DFT results

Within r2SCAN+U, KMnVO$_{4}$ (Pc) is found to have a V/N of 19 Å^3/atom. In experiments on KMnVO4 (P21/c), the volume is 14.10 Å³/atom (293 K, diffraction).
Within r2SCAN meta-GGA, MgCo$_{2}$AlSe$_{4}$ (I-4) is found to have a maximum atomic magnetic moment μ$_{max}$ of 2.16 μ_B and a spontaneous magnetization of 0.00 T.
rock-salt thallous chloride was studied in HSEsol, where its V/N equals 32 Å^3/atom. Measurements on TlCl (Pm-3m) find a volume of 29.68 Å³/atom (diffraction).
KSiB$_{3}$ (R-3m) was studied in DD-r2SCANH, where its theoretical band-gap energy equals 3.4 eV.
LaBO$_{3}$ (lanthanum orthoborate) (P2$_{1}$2$_{1}$2$_{1}$) (without spin polarization) was studied in DFT (PBE), where its density equals 4.68 g/cc and its atomization energy per atom equals 7.03 eV atom⁻¹. When LaBO3 (high-temperature monoclinic, P21/m) is measured, the density is 5.06 g/cm³ (directly measured density).
CoZrI4Br2 (C2/m) was studied in r2SCAN+U, where its density equals 4.16 g/cc and its E$_{compound}$ − E$_{competing}$ phases equals 36 meV per atom.
AuAsO4 (C2/c) was studied in r2SCANh, where its V/N equals 15 Å^3/atom.
MgMnNi2 (Fm-3m) (double counting: fixed, kelvin: 600) was studied in PBEsol+DMFT at 600 K with a fixed double counting, where its share of the density of states projected onto magnetic ions at the poorer gap edge in dynamical mean-field theory (0 if there is no gap or a wide band sets it) equals 0.0 %.